With HSE06, we obtain for Tl₃YS₃ in P2₁/m a computed band gap Eg of 1.5 eV. With r2SCAN, we obtain for Zr2Fe3Al in P63/mmc a formation energy per atom of -0.3 eV/atom. Calculations on CaLa₂HfO₆ in R-3 with HSE06 yield a computed band gap Eg of 6.0 eV. Calculations on the Sr₂Rh₃Ge(0001) surface in R-3m with r2SCAN yield a work function φ of 2.2 eV. Calculations on Y₃Ni in Pnma with r2SCAN yield a computed band gap Eg of 0.0 eV. Experimentally, it has a band gap of 0 eV (metallic, no gap). With r2SCAN+rVV10, we obtain for Ti2V2Co in I4/mmm a magnetic moment of 0.0 μB per atom. Calculations on ScGa₈V₇O₂₄ in P-3m1 with r2SCAN+U yield a ρ of 5.34 g/cm^3 and a decomposition energy (negative if stable) of 54 meV/atom. With r2SCAN+U, we obtain for Ti₂VO₄ in P4₃22 a formation energy per atom of -2.8 eV/atom. Calculations on Fe₆Sn₂Si in P-62m with r2SCAN yield a formation energy per atom of 0.1 eV/atom. With r2SCAN, we obtain for Th(SeO3)2 in P21/c a self-trapped hole level depth of 1.91 eV and an EST (hole) of 0.705 eV. With r2SCAN, we obtain for a neutral Sr vacancy in Sr7Au3 in P63mc a M_tot(with vacancy) − M_tot(pristine) of 0.00 μB. Calculations on ZnInAlTe₄ in I-4 with derived from HSE06, and from the study of doping limits (r2SCAN+rVV10, against HSE06's band edges) yield an energy difference between the n-type and p-type doping limits of 0.96 eV.